| Formula | Space group | Method | Volume [Å³/atom] | measured |
|---|---|---|---|---|
| CoAsS | Pmn2_1 | PBEsol | 14.3 | CoAsS (Pca21): volume 14.49 Å³/atom (diffraction) |
| SrHN | Cmcm | SevenNet-0 (machine-learned potential) | 15.5 | - |
| Ba2Ag2Cu2Se3S | Cm | PBEsol | 22.7 | - |
| Nb2Co5Ir | I4/mmm | BEEF-vdW | 12.7 | - |
| 3R-WS2 | - | PET-MAD-S 1.6+D3(BJ) (machine-learned potential) | 17.9 | volume 17.74 Å³/atom (diffraction) |
| ZrPtPd2 | P4/mmm | PET-OMAD-S (machine-learned potential) | 15.7 | - |
| BaCoGe | P4/nmm | r²SCAN | 26.9 | - |
| Ga3AlBAs5 | Cm | MACE-MPA-0 (machine-learned potential) | 21.6 | - |
| SrPdAuAsSb | P4/nmm | HSEsol | 22.1 | - |
| PdF4 | Fdd2 | PBEsol | 12.8 | volume 12.57 Å³/atom (diffraction) |
| Zr5Fe4Rh | P4/mmm | PBEsol | 15.7 | - |
| Nb3MoCo3 | P6mm | r²SCAN | 14.1 | - |
| TaW4Mo5 | P4/mmm | PBEsol | 15.7 | - |
| ordered Cd0.25Mg0.75Te | Pmm2 | HSE06 | 34.1 | - |
| Cd3S2Te | P63mc | PET-OMAD-S (machine-learned potential) | 27.7 | - |
| Pd5Pt3Si | Imm2 | PBEsol | 14.4 | - |